We ran HSE06 on Ag₂KO₄Rb in Amm2 (under 7.5 GPa) and found that its theoretical band gap is 2.2 eV. Experiment gives O4ScV (I41/amd) an optical gap of 3.49 eV (77 K, lowest band of the luminescence excitation spectrum). We ran HSE06 on zircon-type O₄ScV in I4₁/amd and found that its theoretical band gap is 4.3 eV. We ran optB86b-vdW on Ge₂STe₃ in Cm (cell parameters taken from Si₂STe₃) and found that its theoretical band gap is 0.0 eV. When Mg2MnHf3Ir6 in Immm is calculated with r2SCAN, the theoretical band gap is 0.0 eV. When CaIn2O4 (orthorhombic, Pnma) is measured, the band gap is 3.88 eV (powder, diffuse reflectance). When CaIn₂O₄ in Cmcm is calculated with HSE06, the theoretical band gap is 3.2 eV. When K₃Po₂Rb in P4̄m2 is calculated with HLE17, the theoretical band gap is 2.6 eV. When AsCuSSi in R3m is calculated with PBEsol+D3, the theoretical band gap is 0.1 eV. We ran PBEsol on AuCoNa₂O₄ in Cm (-0.75% (100) biaxial strain) (remark: doubtful: it relaxed to a cell whose proportions differ from the given one's by over 8%) and found that its theoretical band gap is 0.5 eV. We ran r2SCAN on Ni₄RhTa in F4̄3m and found that its theoretical band gap is 0.0 eV. When Hg₂MgS₃ in Imm2 is calculated with HISS, the theoretical band gap is 1.9 eV. We ran HSE06 on GaMg₃N in Pm3̄m and found that its theoretical band gap is 0.0 eV. We ran TPSS on Na2TlPS4 in I-42m and found that its theoretical band gap is 3.0 eV. When AlNbRu₂ in Fm3̄m (uniaxially strained by +0.5% along [111]) is calculated with MS1, the theoretical band gap is 0.0 eV. We ran HISS on P₂SiSn in Cm and found that its theoretical band gap is 0.8 eV. When CdHg₃SeTe₃ in Cm is calculated with HISS, the theoretical band gap is 0.6 eV. When CaCsFH₂ in P4/mmm is calculated with LDA, the theoretical band gap is 2.7 eV.